Computed values

Compound & Symmetry & System & Functional & Remark & Highest zone-center phonon frequency [cm⁻¹] & experimental value \\
\hline
3C-silicon carbide & F-43m, #216 & - & PBE & without LO-TO splitting & 777 & highest zone-centre phonon 797.5 cm⁻¹ (3C (zinc blende), 292 K, FTIR reflectance) \\
GeSi$_5$ & P3m1, #156 & under biaxial strain of +1.5% in the (0001) plane & optB88-vdW & without LO-TO splitting & 487 & - \\
Li$_2$SnN$_2$ & P-3m1, #164 & +2.25% [0001]/[1-100] shear strain & MACE-MPA-0 (machine-learned potential) & without LO-TO splitting & 515 & - \\
ordered MoSe$_{0.5}$Te$_{1.5}$ & P3m1, #156 & - & PET-MAD-S 1.6+D3(BJ) (machine-learned potential) & without LO-TO splitting & 313 & - \\
ordered Ge$_{0.25}$Si$_{0.75}$ & R3m, #160 & +4.5% biaxial strain parallel to (0001), zero out-of-plane strain & PBE & without LO-TO splitting & 448 & Ge0.25Si0.75 (diamond-type random alloy, Fd-3m): highest zone-centre phonon 502 cm⁻¹ (film, 300 K, Raman scattering) \\
zinc-blende cadmium telluride & - & under biaxial strain of -1.2% in the (001) plane & bond-order (force field) & without LO-TO splitting & 187 & unstrained CdTe (F-43m): highest zone-centre phonon 141 cm⁻¹ (Raman scattering) \\
ordered Sn$_{0.5}$Si$_{0.5}$O$_2$ & Cmmm, #65 & -1.5% biaxial strain parallel to (001), zero out-of-plane strain & LDA & without LO-TO splitting & 883 & - \\
ordered Sn$_{0.5}$Ge$_{0.5}$O$_2$ & Cmmm, #65 & under biaxial strain of +1% in the (001) plane & PET-OMat-S (machine-learned potential) & without LO-TO splitting & 720 & - \\
LuCoNiO$_4$ & R3m, #160 & - & PET-OMat-S (machine-learned potential) & without LO-TO splitting & 648 & - \\
Al$_4$N$_3$P & P-6m2, #187 & - & PET-OMat-S+D3(BJ) (machine-learned potential) & without LO-TO splitting & 928 & - \\
WCS & C2/m, #12 & - & PET-MAD-S 1.6 (machine-learned potential) & without LO-TO splitting & 923 & - \\
BiCl3 & Pm-3m & +1% biaxial strain in the (001) plane & PBEsol & without LO-TO splitting & 83 & - \\